DFT results

Formula  Symmetry  Case  Theory  Remark  Result  experiment
BiCdO2Cl  P2_1/m  -  SCAN  -  cell parameter a 6.097 Å; b-axis length 4.154 Å; lattice constant c 7.585 Å; angle between the a and c axes 100.83 °  a = 7.588, b = 4.14, c = 6.059 Å (293 K, powder X-ray diffraction, on the paper's own axes)
lithium metaborate  P2_1/c  -  revPBE+D3  -  calculated VBM–CBM gap 6.11 eV  optical gap = 7.56 eV (vacuum-UV transmission cutoff)
silver orthovanadate  C2/c  -  optB88-vdW  -  cell parameter a 10.151 Å; b-axis length 5.044 Å; lattice constant c 10.193 Å; angle between the a and c axes 115.60 °  a = 10.188, b = 4.975, c = 10.201 Å (single crystal, 153 K, single-crystal X-ray diffraction, on the paper's own axes)
KInSe2 (potassium indium selenide)  C2/c  -  r²SCAN  -  cell volume per atom 32.2 Å³/atom  volume = 31.17 Å³/atom (diffraction)
B27 iron monoboride  -  -  r2SCAN+rVV10  -  cell parameter a 5.472 Å; b-axis length 2.922 Å; lattice constant c 4.040 Å  a = 5.501, b = 2.948, c = 4.06 Å (powder X-ray diffraction, on the paper's own axes)
zinc aluminate spinel  -  -  r2SCAN+rVV10  -  K0 216 GPa  bulk modulus = 201.7 GPa (gahnite, powder, isothermal, third-order Birch-Murnaghan, unusually high K' = 7.62)
BeTe  F-43m  on the r2SCAN structure  RPA  -  K0 61 GPa  bulk modulus = 66.8 GPa
D023 HfAl3  I4/mmm  -  BLYP  -  cell parameter a 4.037 Å; lattice constant c 17.433 Å  a = 3.89 Å (TiAl3 type (DO22), high-temperature form)
CoCO3  R-3c  -  r2SCAN+D3, Reuss's bound, as under hydrostatic pressure  D3 may have made this false  K0 134 GPa  bulk modulus = 125 GPa (calcite structure, powder, 300 K, high-pressure energy-dispersive XRD)
Ce15B8N25  R-3c  -  PBE+D3  -  cell volume per atom 12.2 Å³/atom  volume = 13.38 Å³/atom (diffraction)
spinel zinc iron oxide  -  -  BEEF-vdW  without LO-TO splitting  highest optical phonon frequency at Γ 593 cm-1  highest zone-centre phonon = 647 cm⁻¹ (spinel, 300 K, Raman spectroscopy)
Ba5In4Te4S7  Imm2  lattice parameters and atomic positions from r2SCAN+rVV10  LC-ωPBE  -  calculated VBM–CBM gap 6.60 eV  band gap = 2.13 eV (optical absorption edge)